Calculated properties

LaB4 [P4/mbm]
functional: r²SCAN0
formation energy: -0.65 eV/atom

Th3Si2 [P4/mbm, tetragonal]
functional: PBE0
formation energy: -0.79 eV/atom
measured: formation enthalpy -279.6 kJ/mol (298 K)

uranium trisilicide [Pm-3m, cubic]
functional: BEEF-vdW
formation energy: -0.37 eV/atom
measured: formation enthalpy -130.6 kJ/mol (298 K)

K2Mo2O7 [P-1]
functional: HSE06+D3
formation energy: -2.06 eV/atom

GdRh [Pm-3m, cubic]
functional: LAK
formation energy: -0.78 eV/atom
measured: formation enthalpy -140 kJ/mol (298 K, high temperature calorimetry)

brucite MDH [P-3m1, trigonal]
functional: r2SCAN
formation energy: -1.88 eV/atom
measured: formation enthalpy -924.3 kJ/mol, or -1.916 eV per atom (at 298 K)

Lu5Ge3 [P6_3/mcm, hexagonal]
functional: LDA
formation energy: -0.83 eV/atom
measured: formation enthalpy -744.8 kJ/mol (298.15 K)

MoSi2-type Hf2Cu [I4/mmm]
functional: BEEF-vdW, with its ensemble's spread
formation energy: -0.16 eV/atom

LB4 [I4_1cd, tetragonal]
functional: r2SCAN
formation energy: -2.59 eV/atom
measured: formation enthalpy -804 kcal/mol (298 K)

C40 chromium disilicide [P6_222, hexagonal]
functional: r²SCANh
formation energy: -0.14 eV/atom
measured: formation enthalpy -23.1 kcal/mol (298 K)

rock-salt rubidium iodide
functional: PBEsol
formation energy: -1.48 eV/atom
measured: formation enthalpy -328 kJ/mol (298 K)

geversite (platinum diantimonide)
functional: r2SCAN
formation energy: -0.53 eV/atom
measured: formation enthalpy -161 kJ/mol (at 298 K, by direct synthesis calorimetry)

BaV6O11 [P6_3/mmc, hexagonal]
functional: PBE+U
formation energy: -2.60 eV/atom

NaCl-type barium monotelluride
functional: revTPSS
formation energy: -1.91 eV/atom
measured: formation enthalpy -64.4 kcal/mol (298 K)

D019 Mn3Ge
functional: r²SCAN+D4
formation energy: -0.14 eV/atom

triclinic disilver dimolybdate
functional: r²SCAN+D4
formation energy: -1.62 eV/atom